With N12, we obtain for rock-salt barium oxide (Fm3̄m, #225) a computed smallest direct gap of 2.154 eV. Experiment gives it a smallest direct gap of 3.98 eV (NaCl type, single crystal, 2 K, direct gap at X point). With evGW0@r²SCAN, we obtain for BClBrI (P2₁/m, #11) (biaxially strained by -1% in the (010) plane) a computed smallest direct gap of 6.853 eV. With HSE06@PBE, we obtain for Hf3Si3N8 (C2) (+1% biaxial strain in the (001) plane) a computed smallest direct gap of 3.152 eV. With r²SCAN0, we obtain for Cu₆V₂S₄TeSe₃ (Cm, #8) a computed smallest direct gap of 2.649 eV. With WC, we obtain for YHfTaO₆ (P3̄1c, #163) a computed smallest direct gap of 4.154 eV. Calculations on Ta₄SeS₁₁ (Pm, #6) (biaxially strained by -1% in the (010) plane) with HSE06+D3(BJ) yield a computed smallest direct gap of 0.744 eV. With HSE06, we obtain for Sn₅S₂Se₂Te (R3m, #160) (biaxially strained by +1.6% in the (101̄0) plane) a computed smallest direct gap of 0.300 eV, a strain energy of 2.306 meV atom⁻¹ and a mean biaxial stress (tension positive) of 0.843 GPa. With GW (G0W0 from PBEsol), we obtain for Ga₆PAs₅ (C2, #5) ([100] axis strained uniaxially by +3%) a computed smallest direct gap of 1.177 eV. Calculations on C5FeO5 (C2/c) with LDA yield a computed smallest direct gap of 3.609 eV. With GLLB-SC, we obtain for AgGaTe₂ (silver gallium telluride) (I4̄2d, #122) (under 0.5 GPa pressure) a computed smallest direct gap of 0.859 eV. Experiment gives AgGaTe2 (I-42d) at ambient pressure a band gap of 1.36 eV. Calculations on MgZnO₂ (P3m1, #156) ([112̄0] axis strained uniaxially by +1.5%) with HSE06 yield a computed smallest direct gap of 3.478 eV. Measurements on MgZnO2 (alloy, P63mc) find a band gap of 4.5 eV (film). Calculations on HgBr₂ (mercuric bromide) (Cmc2₁, #36) (under 3 GPa pressure) with r²SCAN+D3(BJ) (remark: doubtful) yield a computed smallest direct gap of 1.971 eV. In experiments on HgBr2 (Cmc21) at ambient pressure, the band gap is 3.5 eV. With SCAN0, we obtain for RaPb2P2 (P-3m1) a computed smallest direct gap of 1.666 eV. With HSE06, we obtain for Ba₃SSe₂ (Immm, #71) a computed smallest direct gap of 3.116 eV and a direction-averaged hole mass m_h (harmonic mean) of 0.526 m₀. Calculations on In₅BiTe₉ (Cm, #8) with HSE06+D3(BJ) yield a computed smallest direct gap of 0.907 eV. With HSE06, we obtain for In₂Ga₃Al₂P₇ (R3m, #160) ([11̄00] axis strained uniaxially by +1.5%) a computed smallest direct gap of 1.869 eV.